{"compound": "Ga1 In5 N6", "space_group": "P3m1, #156", "method": "GGA-PBE", "lattice constant a [Å]": 3.524, "lattice constant c [Å]": 17.16, "density [g/cm³]": 6.548, "mean distance to the nearest neighbour [Å]": 2.126, "shortest distance from In to its first shell of neighbours [Å]": 2.161, "longest distance from In to its first shell of neighbours [Å]": 2.206}
{"compound": "Ga3 Ru1", "space_group": "P4_2/mnm, #136", "method": "GLLB-SC", "hole mass (harmonic mean over directions) [m_e]": 0.275}
{"compound": "ordered Sn0.5Ge0.5O2", "system": "2D slab, uniaxial ε = +1.6% along the shortest lattice translation", "method": "GGA-PBEsol", "ionization energy [eV]": 8.39}
{"compound": "ordered Pt3Sb0.5P0.5", "space_group": "I4mm, #107", "method": "GGA-PBEsol", "calculated band gap [eV]": 0.00}
{"compound": "C2 Mo1 Si1", "space_group": "P-4m2, #115", "method": "PET-OMat-S (machine-learned potential)", "volume [Å³/atom]": 11.7}
{"compound": "Co3 Ni1 Si8", "space_group": "Cmmm, #65", "system": "-1.5% equibiaxial strain in (001)", "method": "MACE-MPA-0 (machine-learned potential)", "volume [Å³/atom]": 12.8}
{"compound": "YLuSi2O7", "space_group": "C2", "system": "-2.25% biaxial strain in the (001) plane, other dimensions held", "method": "GGA-PBE", "mean distance to the nearest neighbour [Å]": 1.731, "shortest distance from Si to its first shell of neighbours [Å]": 1.624, "longest distance from Si to its first shell of neighbours [Å]": 1.637}
{"compound": "Ge2SSe", "space_group": "Pmn21", "system": "+2.4% biaxial strain in the (010) plane", "method": "TASK", "mean electron effective mass [m_e]": 0.30}
{"compound": "Ge2 O6 Ti1 Zr1", "space_group": "Pmm2, #25", "method": "HSEsol", "calculated band gap [eV]": 2.39}
{"compound": "SnGeS2", "system": "sheet, -0.75% uniaxial strain in its plane, at right angles to a shortest lattice vector", "method": "HSE06@PBE", "ionization energy [eV]": 5.07}
{"compound": "A15 Nb3Al", "space_group": "Pm-3n, #223", "system": "+1% strain applied along the [110] axis", "method": "GGA-PBE", "remark": "doubtful: the cells may differ in a second way, such as a distortion that only some of them made, so their differences needn't come from the stated change", "density of states within about 0.2 eV of the Fermi level [states/eV per atom]": 1.429, "energy relative to the unstrained cell [meV/atom]": -2.086, "uniaxial stress, positive in tension [GPa]": -0.149}
{"compound": "ordered Mg0.5Cd0.5O", "space_group": "P4/nmm, #129", "method": "rev-vdW-DF2", "remark": "without LO-TO splitting", "highest zone-center phonon frequency [cm-1]": 559}
{"compound": "InScSe2", "space_group": "I4/mcm", "method": "DFT-LDA", "formation energy [eV/atom]": -0.97}
{"compound": "Ba1 Hf2 O6 Sr1", "space_group": "Amm2, #38", "method": "GGA-PBEsol", "remark": "doubtful", "hole mass (harmonic mean over directions) [m_e]": 1.214}
{"compound": "Ag3 Br1 Cl2", "space_group": "I4/mmm, #139", "method": "GGA-PBE", "calculated smallest direct gap [eV]": 2.216}
{"compound": "Pb1 S1", "space_group": "P6_3mc, #186", "lab value": "Pb1 S1 (cubic, Fm-3m): density 7500 kg/m³ (299 K)", "method": "rev-vdW-DF2", "lattice constant a [Å]": 4.103, "lattice constant c [Å]": 7.413, "density [g/cm³]": 7.354, "mean distance to the nearest neighbour [Å]": 2.903}
{"compound": "ordered Sn0.5Si0.5O2", "space_group": "Cmmm, #65", "system": "(001)-plane biaxial strain: +2%, cell clamped out of plane", "method": "SevenNet-0 (machine-learned potential)", "energy relative to the unstrained cell [meV/atom]": 12.32, "mean in-plane stress, positive in tension [GPa]": 9.102}
{"compound": "H4 V2 Zr1", "space_group": "I4_1/a, #88", "method": "GGA-PBEsol", "density of states within about 0.4 eV of the Fermi level [states/eV per atom]": 0.516}
{"compound": "Nb1 S2 Se2 W1", "space_group": "P3m1, #156", "system": "+2% equibiaxial strain in (0001)", "method": "PBE+D3(BJ)", "volume [Å³/atom]": 19.9}
{"compound": "hcp Fe", "space_group": "P63/mmc", "system": "+1.5% biaxial strain in the (10-10) plane", "method": "EAM (force field)", "energy relative to the unstrained cell [meV/atom]": -25.14, "mean in-plane stress, positive in tension [GPa]": -2.854}
{"compound": "Hf1 Lu1", "space_group": "P-6m2, #187", "method": "GGA-PBE", "formation energy [eV/atom]": 0.08}
{"compound": "Zn4Te3S", "space_group": "Cm", "system": "+1% uniaxial strain along [010]", "method": "MS2", "calculated smallest direct gap [eV]": 0.908}
{"compound": "O6 Sn2 Ti1 Zr1", "space_group": "Fm-3m, #225", "method": "WC", "hole mass (harmonic mean over directions) [m_e]": 0.365}
{"compound": "O5 Sb2", "space_group": "P2_1/c, #14", "lab value": "O5 Sb2 (C2/c): volume 11.37 Å³/atom (diffraction)", "method": "SevenNet-0 (machine-learned potential)", "volume [Å³/atom]": 11.9}